First-principles data

Task: estimate the r²SCAN result for RuRh₈ [I4/mmm, #139].
Answer: cell length a 8.069 Å, c 3.799 Å, density 12.41 g/cm³, mean nearest-neighbor separation 2.660 Å, shortest Rh–X distance (X in the first shell) 2.646 Å and distance from Rh to its farthest first-shell neighbor 2.732 Å

Task: estimate the r²SCAN result for Ti₆RuBi [Pm-3, #200] (at 6 GPa).
Answer: cell length a 5.073 Å, density 7.595 g/cm³, mean nearest-neighbor separation 2.489 Å and average distance from the Ru site to its 12 nearest neighbors 2.801 Å

Q: What does PBEsol give for FeCoB₂ [Amm2, #38]?
A: The cell length a is 3.002 Å, the cell length b is 2.810 Å, the c is 7.234 Å, the density is 7.421 g/cm³ and the mean nearest-neighbor separation is 1.957 Å.

Task: estimate the r²SCAN result for YSn₂ [Cmcm, #63] (-1.2% biaxial strain in the (001) plane).
Answer: cell length a 4.352 Å, cell length b 16.41 Å, c 4.363 Å, density 6.959 g/cm³, mean nearest-neighbor separation 3.066 Å and shortest Y–X distance (X in the first shell) 3.145 Å
Measurements on YSn2 (Cmcm) find a = 4.398, b = 16.32, c = 4.304 Å (on the paper's own axes).

Q: What does HSE06+D3 give for CTe₂ (carbon ditelluride) [R-3c, #167] (at 1 GPa)?
A: The cell length a is 12.79 Å, the c is 16.52 Å, the density is 4.550 g/cm³, the mean nearest-neighbor separation is 1.895 Å and the mean first-shell distance ⟨R⟩ for the Te site is 1.895 Å.

Task: estimate the r²SCAN result for Sc₈AsPBi₆ [Immm, #71].
Answer: cell length a 8.241 Å, cell length b 8.343 Å, c 11.73 Å, density 7.081 g/cm³, mean nearest-neighbor separation 2.857 Å and shortest Bi–X distance (X in the first shell) 2.935 Å

Q: What does r²SCAN give for TiAl3-type Pd₃In?
A: The cell length a is 4.121 Å, the c is 7.530 Å, the density is 11.27 g/cm³ and the mean nearest-neighbor separation is 2.791 Å.
As measured, it has a = 4.1, c = 7.476 Å.

Q: What does PBEsol give for CdHgBeTe₃ [I4mm, #107] (at 1 GPa)?
A: The cell length a is 4.095 Å, the c is 17.26 Å, the density is 8.087 g/cm³, the mean nearest-neighbor separation is 2.757 Å and the average distance from the Be site to its 6 nearest neighbors is 2.807 Å.

Task: estimate the r²SCAN result for Ca₂ZrSnPN₃ [Pm, #6].
Answer: cell length a 6.343 Å, cell length b 3.378 Å, c 6.372 Å, density 4.720 g/cm³, mean nearest-neighbor separation 2.283 Å and conventional unit cell angle β 110.7 °

Task: estimate the HSE06+D3 result for 3R-indium monoselenide (-1% uniaxial strain along [1-100]).
Answer: cell length a 4.001 Å, c 25.74 Å, density 5.375 g/cm³, mean nearest-neighbor separation 2.633 Å, shortest Se–X distance (X in the first shell) 2.632 Å and distance from Se to its farthest first-shell neighbor 2.638 Å
When unstrained InSe (rhombohedral, R3m) is measured, a = 4.015 Å and the density is 5.53 g/cm³.

Task: estimate the HSE06+D3 result for C₄H₁₀Cl₂N₁₀Zn [C2/c, #15] (+2.4% biaxial strain in the (001) plane).
Answer: cell length a 13.74 Å, cell length b 9.961 Å, c 10.88 Å, density 1.803 g/cm³, mean nearest-neighbor separation 1.248 Å and shortest Cl–X distance (X in the first shell) 2.277 Å
Experimentally, C4H10Cl2N10Zn (C2/c) has a = 13.358, b = 9.694, c = 10.999 Å (single crystal, 120 K, single-crystal X-ray diffraction, on the paper's own axes).

Task: estimate the HSE06 result for Al₄CN₂O [I-42m, #121].
Answer: cell length a 4.384 Å, c 8.953 Å, density 3.164 g/cm³ and mean nearest-neighbor separation 1.905 Å

Q: What does PBE+U give for EuOsGa₃ [Pm-3m, #221]?
A: The cell length a is 6.567 Å.

Task: estimate the r²SCAN result for K2AgAuS2 [C2/m].
Answer: cell length a 8.070 Å, cell length b 6.360 Å, c 6.277 Å, density 4.611 g/cm³, mean nearest-neighbor separation 2.642 Å and conventional unit cell angle β 91.57 °

Task: estimate the r²SCAN result for Ta₂NbIr₃Ga₃ [Amm2, #38] (Amm2 order with 0% unlike pairs).
Answer: cell length a 2.922 Å, cell length b 12.85 Å, c 7.415 Å, density 14.79 g/cm³ and mean nearest-neighbor separation 2.658 Å

Task: estimate the r²SCAN result for Ni3PdPt4Bi8 [P-3m1].
Answer: cell length a 8.589 Å, c 5.419 Å, density 13.12 g/cm³ and mean nearest-neighbor separation 2.748 Å

Q: What does r²SCAN give for SnGe [Amm2, #38] (-1% uniaxial strain along [100])?
A: The cell length a is 5.490 Å, the cell length b is 10.70 Å, the c is 6.301 Å, the density is 6.867 g/cm³, the mean nearest-neighbor separation is 2.731 Å and the shortest Sn–X distance (X in the first shell) is 2.755 Å.

Q: What does HSE06 give for catangasite (Ca₃Ga₃Si₂TaO₁₄)?
A: The cell length a is 8.139 Å, the c is 4.984 Å, the density is 4.590 g/cm³ and the mean nearest-neighbor separation is 1.819 Å.
Experimentally, it has a = 8.107, c = 4.982 Å (single crystal, single-crystal X-ray diffraction) and a density of 4.63 g/cm³ (langasite type, single crystal, 298 K).

Task: estimate the r²SCAN result for ZnCdMnNbO₆ [P1, #1] (spins ferromagnetic).
Answer: cell length a 5.169 Å, cell length b 5.340 Å, c 5.451 Å, density 6.192 g/cm³ and mean nearest-neighbor separation 1.948 Å

Task: estimate the HSE06 result for Mg₄Sn₃GeAs₈ [P1, #1] (+2% uniaxial strain along [001]).
Answer: cell length a 6.891 Å, cell length b 7.221 Å, c 8.700 Å, density 4.316 g/cm³, mean nearest-neighbor separation 2.554 Å and shortest Ge–X distance (X in the first shell) 2.443 Å

Task: estimate the r²SCAN result for Mg₃Ag₂P₂S [P4/mmm, #123] (at 12 GPa).
Answer: cell length a 3.730 Å, c 9.191 Å, density 4.968 g/cm³, mean nearest-neighbor separation 2.532 Å, shortest Ag–X distance (X in the first shell) 2.638 Å and distance from Ag to its farthest first-shell neighbor 2.908 Å

Q: What does r²SCAN give for Pt₂AuSn₄ [R-3m, #166]?
A: The cell length a is 4.401 Å, the c is 27.67 Å, the density is 11.40 g/cm³, the mean nearest-neighbor separation is 2.753 Å, the shortest Sn–X distance (X in the first shell) is 2.699 Å and the distance from Sn to its farthest first-shell neighbor is 2.932 Å.

Task: estimate the r²SCAN result for Ti₂Rh₂Co₂ZnAl [P-4m2, #115] (P-4m2 order with 100% unlike pairs).
Answer: cell length a 4.191 Å, c 5.928 Å, density 8.160 g/cm³ and mean nearest-neighbor separation 2.560 Å

Task: estimate the r²SCAN result for Fe₄Ni₃ [I4/mmm, #139].
Answer: cell length a 2.491 Å, c 25.48 Å, density 8.392 g/cm³, mean nearest-neighbor separation 2.484 Å, shortest Ni–X distance (X in the first shell) 2.466 Å and distance from Ni to its farthest first-shell neighbor 2.505 Å

Q: What does r2SCAN+D3(BJ) give for HfZr₃S₃Se₅ [Cm, #8] (at 8 GPa)?
A: The cell length a is 23.28 Å, the cell length b is 3.617 Å, the c is 6.241 Å, the density is 6.187 g/cm³, the mean nearest-neighbor separation is 2.560 Å and the shortest Zr–X distance (X in the first shell) is 2.518 Å.

Task: estimate the HSE06+D3 result for C₁₀H₄N₂S₂ [P-1, #2] (+0.5% biaxial strain in the (010) plane).
Answer: cell length a 3.899 Å, cell length b 7.467 Å, c 8.184 Å, density 1.534 g/cm³, mean nearest-neighbor separation 1.235 Å and shortest N–X distance (X in the first shell) 1.158 Å

Task: estimate the PBE result for Ba₃ErVS₆ [R-3c, #167].
Answer: cell length a 12.02 Å and c 13.50 Å

Q: What does r²SCAN give for SnGe₂SeTe₂ [Cm, #8] (-1.5% uniaxial strain along [010])?
A: The cell length a is 18.67 Å, the cell length b is 4.140 Å, the c is 4.445 Å, the density is 5.856 g/cm³, the mean nearest-neighbor separation is 2.743 Å and the shortest Ge–X distance (X in the first shell) is 2.634 Å.

Q: What does HSE06+D3 give for AsCl₃ (arsenic trichloride) [R-3, #148] (at 8 GPa)?
A: The cell length a is 5.900 Å, the c is 16.98 Å, the density is 3.528 g/cm³, the mean nearest-neighbor separation is 2.211 Å, the shortest Cl–X distance (X in the first shell) is 2.211 Å and the distance from Cl to its farthest first-shell neighbor is 2.211 Å.

Task: estimate the PBEsol result for K₂ReF₆ (potassium hexafluororhenate(IV)) [P-3m1, #164].
Answer: cell length a 5.841 Å, c 4.547 Å, density 4.677 g/cm³ and mean nearest-neighbor separation 2.140 Å
Measurements on it find a = 5.86, c = 4.6 Å (trigonal).

Task: estimate the r²SCAN result for Rh2CuAl3 [P4/mmm].
Answer: cell length a 2.960 Å, c 8.983 Å, density 7.391 g/cm³ and mean nearest-neighbor separation 2.570 Å

Q: What does HSE06+D3 give for C₆H₁₀O₆ [C2, #5] (at 2 GPa)?
A: The cell length a is 14.61 Å, the cell length b is 4.032 Å, the c is 6.712 Å, the density is 1.682 g/cm³, the mean nearest-neighbor separation is 1.130 Å and the shortest H–X distance (X in the first shell) is 1.016 Å.